DFT results

At the DFT (PBEsol) level, bcc gold shows a DOS near EF (about ±0.2 eV) of 0.277 states/eV per atom, a Fermi-surface average of vF of 14.26 10⁵ m/s, a single-crystal elastic constant C11 of 171.8 GPa, a single-crystal elastic constant C12 of 174.1 GPa and a single-crystal elastic constant C44 of 84.80 GPa.
According to SCAN, ScSbSeTe2 [P21/m] has a directional harmonic mean hole mass ⟨1/mh*⟩⁻¹ of 0.337 m_e.
Experiment gives MgCo6Ge6 (P6/mmm) a volume of 13.27 Å³/atom (diffraction). At the DFT (PBEsol) level, MgCo6Ge6 [P6/mmm] shows a cell volume per atom of 12.7 Å3/atom.
At the TASK level, ordered Na0.5Li0.5S [P3m1, #156] (+0.5% biaxial strain in the (0001) plane) shows a CBM effective mass of 0.70 m_e.
At the DFT (PBEsol) level, GaAl2N3 [P3m1] (+2% uniaxial strain along [0001]) shows a static dielectric constant of 9.2.
At the r2SCAN meta-GGA level, NbCoO2F2 [C2/c, #15] shows a magnetic moment of 0.33 Bohr magnetons per atom.
Experimentally, PdSn4 (Ccce) has a = 6.442, b = 11.445, c = 6.389 Å (on the paper's own axes). At the DFT (PBE) level, PdSn4 intermetallic [Ccce, #68] (-1.5% biaxial strain in the (100) plane) shows a lattice constant a of 6.619 Å, a b lattice parameter of 11.49 Å, a c of 6.432 Å, a crystallographic density Dx of 7.891 g/cm^3, a mean NN distance of 2.809 Å and a shortest Pd–neighbor distance in the first coordination shell of 2.809 Å.
According to DFT (PBE), Ba2CaWO6 (barium calcium tungstate) [I4/m, #87] has a single-crystal elastic constant C33 of 215.5 GPa, a single-crystal elastic constant C44 of 1.31 GPa and a Poisson's ratio νH in the Hill approximation of 0.410.
At the PET-MAD-S 1.6 (machine-learned potential) level, Ge2Pb5C [Pm, #6] (remark: doubtful: it relaxed to a cell whose proportions differ from the given one's by over 8%; without LO-TO splitting) shows a highest phonon wavenumber at q = 0 (without LO–TO splitting) of 653 cm^-1.
According to DFT (PBE), TaRhCo2 intermetallic [P4/mmm, #123] (+1.5% biaxial strain in the (100) plane, other dimensions held) (remark: without LO-TO splitting) has a highest phonon wavenumber at q = 0 (without LO–TO splitting) of 229 cm^-1.
Experimentally, TaGe2 (P6222) has a volume of 15.79 Å³/atom (diffraction). According to DFT (PBEsol), TaGe2 (tantalum digermanide) [I4/mmm, #139] has a cell volume per atom of 15.9 Å3/atom.
At the GFN1-xTB (tight binding) level, ordered Ge0.25Si0.75 [Imm2, #44] (+0.5% biaxial strain in the (010) plane) shows a strain energy Es of 0.605 meV per atom and an average in-plane normal stress (+ tensile, − compressive) of 0.852 GPa.
According to GLLB-SC, Li2AsPS6 [Cm] (+2% biaxial strain in the (100) plane) (remark: doubtful) has a directional harmonic mean hole mass ⟨1/mh*⟩⁻¹ of 1.323 m_e.
According to revPBE, rock-salt vanadium nitride [Fm-3m, #225] has a DOS near EF (about ±0.2 eV) of 0.831 states/eV per atom and a Fermi-surface average of vF of 4.445 10⁵ m/s.
According to revTPSS, TlAsGe2N4 [I-4] (at 8 GPa) has a DOS near EF (about ±0.2 eV) of 0.477 states/eV per atom.
At the DFT (PBE) level, Ti2V2Si3Hf [Pm, #6] shows a DOS near EF (about ±0.2 eV) of 0.812 states/eV per atom.
According to RPBE, NiPt3GeSi3 [Pm, #6] (+1.6% biaxial strain in the (001) plane) has a DOS near EF (about ±0.2 eV) of 0.280 states/eV per atom.
According to DFT-LDA, NbSbCl [P3m1, #156] has a DOS near EF (about ±0.2 eV) of 0.538 states/eV per atom and a Fermi-surface average of vF of 4.195 10⁵ m/s.
At the r2SCAN+rVV10 level, NbW3Se8 [P-6m2] (+2% biaxial strain in the (0001) plane) shows a cell volume per atom of 21.7 Å3/atom.
According to PBE0@PBE, indium gallium nitride (InGa2N3) [I-4m2, #119] has a calculated bandgap energy of 2.42 eV.
According to PBE+D3, zinc-blende indium phosphide (+0.5% biaxial strain in the (001) plane) has a strain energy Es of 0.334 meV per atom and an average in-plane normal stress (+ tensile, − compressive) of 0.404 GPa.
At the RPBE level, Ti2HfSi3C6 [P31m, #157] shows a calculated bandgap energy of 1.15 eV.
At the SevenNet-l3i5 (machine-learned potential) level, Cr2SiO4 (chromium(II) orthosilicate) [Fddd, #70] (-1.5% uniaxial strain along [001]) shows a strain energy Es of 2.084 meV per atom and a uniaxial stress (+ tensile, − compressive) of -3.857 GPa.
At the PET-MAD-S 1.6 (machine-learned potential) level, Sn3Bi2 intermetallic [Pn-3m, #224] (at 2 GPa) shows a cell volume per atom of 36.4 Å3/atom.